DFT results

* Pd<sub>9</sub>CuIn<sub>2</sub> (space group P4/mmm), neutral In-site vacancy, supercell size: 24 atoms: DFT-r2SCAN density of states within about 0.4 eV of the Fermi level 0.889 states/eV per atom
* TiRhCu<sub>2</sub>(100) (space group I4/mmm), film 7.1 angstroms in thickness: WC work function 4.23 eV
* Mg2PbSiP4 (space group I-4): DFT-HSE06 formation energy -0.32 eV/atom
* titanium trisulfide (space group P2<sub>1</sub>/m), Ru substitutional on Ti, sublattice concentration 1/8: DFT-HSE06 theoretical widest gap near the Fermi level 1.434 eV, theoretical gap between filled and empty levels 1.434 eV [experiment: undoped TiS3 (P21/m): band gap = 1.3 eV]
* CoPt<sub>6</sub>Sn (space group P4/mmm), neutral Pt-on-Co antisite defect, 32-atom supercell, referenced to the pure elements: r2SCAN+rVV10 (remark: doubtful: it includes the strain energy of another functional's geometry) formation energy 0.88 eV
* HfZr3P4 (space group Pm-3m): DFT-r2SCAN lattice constant a 5.275 Å
* V<sub>4</sub>InC<sub>2</sub>Sb(11-20) (space group P-6m2), film 6.1 angstroms in thickness: DFT-PBEsol density of states within about 0.2 eV of the Fermi level 0.969 states/eV per atom
* Ca<sub>3</sub>Cu<sub>4</sub>Ga<sub>4</sub>(001) (space group I-43m), film 11.1 angstroms in thickness: DFT-HSE06 density of states within about 0.2 eV of the Fermi level 0.507 states/eV per atom
* MgZn<sub>3</sub>S<sub>4</sub> (space group P-43m): rMGGAC theoretical widest gap near the Fermi level 3.555 eV, theoretical gap between filled and empty levels 3.555 eV [experiment: Zn0.75Mg0.25S (alloy, P63mc): band gap = 3.95 eV (film, 300 K, optical transmission)]
* AuAg<sub>2</sub>In(10-10) (space group P-3m1), film 13.1 angstroms in thickness: DFT-r2SCAN (remark: doubtful) density of states within about 0.2 eV of the Fermi level 0.295 states/eV per atom
* Ba<sub>8</sub>RhPt<sub>3</sub> (space group R-3m), neutral Ba self-interstitial, 24-atom supercell, referenced to the pure elements: DFT-PBEsol formation energy 1.55 eV
* SrPd<sub>3</sub>P (space group Pm), C substitutional on P, sublattice concentration 1/6: DFT-PBEsol density of states within about 0.4 eV of the Fermi level 0.403 states/eV per atom
* Ba<sub>2</sub>Pt<sub>3</sub>Zn<sub>6</sub> (space group P31m): DFT-HSE06 density of states within about 0.4 eV of the Fermi level 0.321 states/eV per atom
* open-framework Si (Si24) (space group Cmcm), S substituting for Si (site 1 of 3), 1 in 60: r2SCAN+rVV10 theoretical widest gap near the Fermi level 0.265 eV, theoretical gap between filled and empty levels 0.000 eV [experiment: undoped Si (Cmcm): band gap = 1.29 eV (powder, optical absorption edge)]
* Cu2ZnAlTe4 (space group I-42m, no. 121), neutral aluminum antisite on the copper site (Al(Cu)), 32-atom host supercell, chemical potentials taken from the elemental phases: DFT-PBEsol formation energy -1.10 eV
* nickel monosilicide (space group Pmmn), Ga substitutional on Ni, sublattice concentration 1/16: rev-vdW-DF2 (remark: doubtful: it includes the strain energy of another functional's geometry) substitution energy 2.94 eV